First-principles data

[r²SCAN] Sc2BN3 [C2/m]: energy of formation = -1.17 eV/atom
[PBEsol] VFeRhPt [Pmmm] (remark: doubtful): energy of formation = -0.40 eV/atom
[PBEsol] W3V2C5 [P-6m2]: energy of formation = -0.21 eV/atom
[SevenNet-l3i5+D3(BJ) (machine-learned potential)] TiAs2O6Cl2 [P-3]: energy of formation = -1.55 eV/atom
[LDA] ordered Cd0.75Zn0.25Se0.5Te0.5 [P3m1]: energy of formation = -0.44 eV/atom
[HSE06] Ta2WCo [Fm-3m]: energy of formation = -0.15 eV/atom
[SOGGA] Ti4Fe [I4/m]: energy of formation = -0.17 eV/atom
[PET-OMat-S (machine-learned potential)] HfPt2 [I4/mmm]: energy of formation = -1.08 eV/atom
[r²SCAN] VMo2NbC4 [Cmmm]: energy of formation = -0.26 eV/atom
[PET-OMAD-S (machine-learned potential)] Hf2Zr4B3C [C2]: energy of formation = -0.47 eV/atom
[r²SCAN] CsScSSe [R3m]: energy of formation = -1.89 eV/atom
[LAK] SrGaAlS4 [P4/nbm] (remark: doubtful: it includes the strain energy of another functional's geometry): energy of formation = -1.58 eV/atom
[WC] AgAuCd2Ga2Te6 [P1] (remark: doubtful: it includes the strain energy of another functional's geometry): energy of formation = -0.24 eV/atom
[r²SCAN] chalcopyrite copper indium disulfide: energy of formation = -0.66 eV/atom; vs experiment: formation enthalpy = -222 kJ/mol (give or take 0.034, from 902 to 1,110 K, by Knudsen-cell mass spectrometry)
[r²SCAN] YPtInAl4 [P4/mmm]: energy of formation = -0.66 eV/atom
[PET-OMAD-S (machine-learned potential)] SrCd2SnSi [I4mm]: energy of formation = -0.29 eV/atom